CuSiO₃ (Pmma, No. 51), (001) in-plane biaxial strain of -1.6% by rev-vdW-DF2 (remark: not the ground state) → mean atomic volume 11.5 Å^3/atom [measured: unstrained CuSiO3 (R-3): volume 15.50 Å³/atom (diffraction)]
CuGaOTe (P4/nmm, No. 129), cell parameters taken from CuAlOTe by DFT-r2SCAN → calculated band-gap energy 0.00 eV
Ta₂WGe₂ (P4/mbm, No. 127), (001) in-plane biaxial strain of -3% by r²SCAN+SOC → calculated band-gap energy 0.00 eV
Ga₄Al₃NAs₆ (R3m, No. 160) by GFN1-xTB (tight binding) → mean atomic volume 21.4 Å^3/atom
RhCoPtAl (Pmmm, No. 47), ferromagnetic alignment by DFT-PBEsol (remark: doubtful) → magnetic moment per atom 0.26 μB/atom
Mn₅Co₆In (Cmmm, No. 65) by DFT-PBEsol → calculated band-gap energy 0.00 eV
Ti₂MnFe (Pm3̄m, No. 221) by DFT (LDA) → density of states N(E) averaged over approximately EF ± 0.4 eV 0.811 states/eV per atom, spin polarization around the Fermi energy -12.19 %, largest local magnetic moment (spin contribution) 0.421 μ_B
TiRu2MoN4 (P-3m1) by SevenNet-0 (machine-learned potential) → ΔEf -0.21 eV per atom
NaLi₂LaP₂ (P3̄m1, No. 164) by DFT-PBEsol → direction-averaged hole mass mh (harmonic mean) 0.488 mₑ
FePd2Au (P4/mmm), spins parallel by AM05 → magnetic moment per atom 0.90 μB/atom
Sr2RuPt3Si4 (P-4m2) by PBEsol+DMFT → maximum long-time d-shell magnetic moment in the paramagnetic phase 0.016 μ_B, instantaneous d-shell moment (maximum over sites) 1.410 μ_B, m*/m_band 1.021
ZrS₂ (P6₃/mmc, No. 194) by r²SCAN+D3(BJ) → strong optical absorption onset E_onset at 10 μm⁻¹ 1.474 eV, reflectance (589 nm) 29.34 %, index of refraction at 589 nm 3.054, imaginary part of the refractive index at 589 nm 0.924, index of refraction at 193 nm 2.148, imaginary part of the refractive index at 193 nm 1.978 [measured: ZrS2 (P-3m1): refractive index 3.14 (at 589 nm, middle principal value)]
PbZn4S3Se2 (Imm2) by r²SCAN+rVV10 (remark: doubtful) → average electron effective mass 0.74 mₑ
ZrMo₂O₈ (P3̄m1, No. 164), uniaxially strained by -2% along [112̄0] by DFT-HSE06 → calculated band-gap energy 4.50 eV
YC (Cmcm) by optB88-vdW → mean atomic volume 16.0 Å^3/atom
Ag₂BiPO₆ (C2/m, No. 12) by DFT-PBEsol → density of states N(E) averaged over approximately EF ± 0.4 eV 0.474 states/eV per atom
CdCoF₅ (Immm, No. 71) by SevenNet-l3i5 (machine-learned potential) → bulk modulus 61 GPa
Ru₃Ni₃Ge₂Si₂ (Cm, No. 8) by DFT-HSE06 → mean atomic volume 13.6 Å^3/atom
Au6Sn2Bi3Sb (Amm2), +1.6% uniaxial strain along [001] by r²SCAN+SOC → density of states N(E) averaged over approximately EF ± 0.4 eV 0.399 states/eV per atom
PtPd2Tl (P4/mmm), -0.8% biaxial strain in the (001) plane by PET-OMAD-S (machine-learned potential) → strain energy Es 1.011 meV/atom, mean in-plane stress σ∥ (positive = tensile) -1.270 GPa
Mg₃CrO₆ (R3, No. 146) by DFT-r2SCAN → direction-averaged hole mass mh (harmonic mean) 1.470 mₑ, arithmetic mean of the Voigt and Reuss shear moduli 61.08 GPa, polycrystalline Young's modulus (Hill) 159.3 GPa, stiffness matrix element C11 256.7 GPa, stiffness matrix element C12 97.68 GPa
BaCu2O4 (I41/a) by MACE-MPA-0 (machine-learned potential) → mean atomic volume 13.9 Å^3/atom
LaSc₃As₄Se₄ (Pm, No. 6), (010) in-plane biaxial strain of +0.75% by DFT-r2SCAN → strain energy Es 0.899 meV/atom, mean in-plane stress σ∥ (positive = tensile) 0.959 GPa
W5Si3 (I4/mcm), -0.8% biaxial strain in the (110) plane by MS-B86bl → density of states N(E) averaged over approximately EF ± 0.4 eV 0.545 states/eV per atom